1. ilmenite-type SnMnO3 (space group R-3, No. 148), pressure: 5 GPa: GGA-PBEsol largest single-site spin moment (m_max) 3.959 μB
2. wurtzite MgTe (space group P63mc), +1.5% biaxial strain in the (10-10) plane: GW (G0W0 from PBE) calculated band-gap energy 3.55 eV [lab value: unstrained MgTe (β, wurtzite, P63mc): band gap 3.49 eV (direct)]
3. Ti2GaC MAX phase (space group P6_3/mmc, No. 194): PET-OMAD-S (machine-learned potential) atomic volume 13.3 A^3/atom
4. NbLi (space group Pm-3m): PET-OMat-S (machine-learned potential) atomic volume 15.3 A^3/atom
5. ReAsF (space group P-6m2, No. 187): r2SCAN+rVV10 (remark: doubtful: it includes the strain energy of another functional's geometry) formation energy per atom -0.18 eV per atom
6. Ta3GeS4O (space group P-6m2): GGA-PBE density 7.234 g cm⁻³, mean nearest-neighbour distance 2.350 Å, a 7.403 Å, c-axis length 3.675 Å, average Ta-site bond length (5 nearest neighbors) 2.566 Å
7. WMoSe4 (space group P-6m2), +2.25% biaxial strain in the (0001) plane: GW (G0W0 from PBE) calculated band-gap energy 1.12 eV [lab value: Mo0.5W0.5Se2 (monolayer, P63/mmc): optical gap 1.65 eV (monolayer, 12 K, photoluminescence)]
8. Li2PbGeTe4 (space group I-4, No. 82): revPBE (remark: doubtful: it includes the strain energy of another functional's geometry) formation energy per atom -0.44 eV per atom